Simulation summary

formula & space group & case & method & remark & result & observed \\
\hline
Au$_3$NiSn$_3$ & R-3 & - & rev-vdW-DF2 & - & density of states within about 0.4 eV of the Fermi level 0.463 states/eV per atom & - \\
ZnNiN & P4/mmm & - & vdW-DF3-opt1 & - & volume 11 Å³/atom & - \\
W$_3$Mo$_2$Ru$_3$ & Pm & at 20 GPa & DFT (LDA) & - & density of states within about 0.2 eV of the Fermi level 0.950 states/eV per atom & - \\
PdSiTe & Pca2$_1$ & - & SOGGA & - & bulk modulus 120 GPa & - \\
V$_2$TiSi$_2$C$_5$ & P3m1 & +1% biaxial strain in the (0001) plane, other dimensions held & DFT (r2SCAN) & - & energy relative to the unstrained cell 3.345 meV/atom; mean in-plane stress, positive in tension 4.787 GPa & - \\
Sr$_3$NbFe$_2$S$_9$ & P-3m1 & - & mBEEF & - & density of states within about 0.4 eV of the Fermi level 0.436 states/eV per atom; spin polarisation near the Fermi level -32.67 %; largest spin moment on one atom 3.382 μB & - \\
hexagonal lithium peroxide & P6$_3$/mmc & - & HSE06@PBE & - & theoretical band gap 4.4 eV & optical gap 3.0 eV (powder, 295 K, UV/Vis diffuse reflectance) \\
La$_{10}$Ag$_8$ZnAu & I4/mmm & - & r2SCAN+SOC & - & theoretical band gap 0.0 eV & - \\
SrCu$_2$SiSe$_4$ & I222 & - & DFT-PBEsol & - & formation energy -0.7 eV/atom & - \\
BaLuAgS$_3$ & Cmcm & +1% biaxial strain in the (001) plane, other dimensions held & MACE-MPA-0+D3(BJ) (machine-learned potential) & - & energy relative to the unstrained cell 1.923 meV/atom; mean in-plane stress, positive in tension 1.309 GPa & - \\
CdBr$_2$ (cadmium bromide) & - & nanosheet, +1% uniaxial strain in its plane, at right angles to a shortest lattice vector & DFT (LDA) & without LO-TO splitting & highest zone-center phonon 187 cm-1 & - \\
V$_6$IrCo & I4/mmm & - & MACE-MPA-0 (machine-learned potential) & - & formation energy -0.2 eV/atom & - \\
CO2 & Pbcn & - & HSE06+D3 & - & lattice constant c 5.966 Å; density 1.560 g/cm³; mean distance to the nearest neighbour 1.162 Å; shortest distance from O to its first shell of neighbours 1.162 Å; longest distance from O to its first shell of neighbours 1.162 Å & CO2 (cubic, Pa-3): density 1.56 g/cm³ (194 K) \\
SrHg$_2$P$_2$ & P-3m1 & - & DFT (r2SCAN) & - & formation energy -0.5 eV/atom & - \\
skippenite (Bi$_2$Se$_2$Te) & - & +2.4% uniaxial strain along [0001] & rev-vdW-DF2 & - & median energy of the optical transitions 2.039 eV; energy relative to the unstrained cell 1.495 meV/atom; uniaxial stress, positive in tension 0.639 GPa & - \\
PdPtCu2O4 & P2/m & -2% uniaxial strain along [001] & DFT (r2SCAN) & doubtful & energy relative to the unstrained cell 3.561 meV/atom & - \\